First-principles data

| compound | space group | system | theory | remark | E_f [eV/atom] | measured |
|---|---|---|---|---|---|---|
| InGa2Bi3 | P3m1 | - | MACE-MPA-0 (machine-learned potential) | - | 0.02 | - |
| Na3TaNb2O9 | Amm2 | - | r²SCAN | - | -2.82 | - |
| ordered HgSe0.25S0.75 | Pmm2 | - | PET-OMat-S (machine-learned potential) | - | -0.14 | - |
| YLu3O6 | Cm | - | GGA-PBEsol | - | -3.56 | - |
| In2Al2N3P | Cm | - | r²SCAN | - | -0.57 | - |
| TaW3CN3 | P3m1 | - | PET-OMat-S (machine-learned potential) | - | -0.40 | - |
| BaSbO2Cl | Cmcm | - | r²SCAN | doubtful: it includes the strain energy of another functional's geometry | -2.36 | - |
| SnGe | R-3m | - | r²SCAN | doubtful: it includes the strain energy of another functional's geometry | 0.04 | - |
| GaP (gallium phosphide) | - | - | r²SCAN | - | -0.53 | formation enthalpy -103 kJ/mol (from red phosphorus, at 298 K, by solution calorimetry in liquid tin) |
| spinel cadmium aluminate | Fd-3m | - | LDA | - | -2.78 | formation enthalpy -1917 kJ/mol (298 K, Kubaschewski's thermochemical tables) |
| BaSiN2 | Cmce | - | GGA-PBE | - | -1.13 | - |
| NbWS3Se | Cm | atomically thin sheet, 1L | LDA | doubtful: it includes the strain energy of another functional's geometry | -1.03 | - |
| GeSiCSn | P3m1 | - | r²SCAN | - | 0.38 | - |
| InGaTeSe | - | atomically thin sheet | LDA | doubtful: it includes the strain energy of another functional's geometry | -0.33 | - |
| MoCo2B4 | Immm | - | PET-OMat-S (machine-learned potential) | - | -0.40 | - |
| CuAu | C2/m | - | PBE+D3(BJ) | doubtful: it includes the strain energy of another functional's geometry | 0.01 | CuAu (CuAu I, P4/mmm): formation enthalpy -17.9 kJ/mol (298 K) |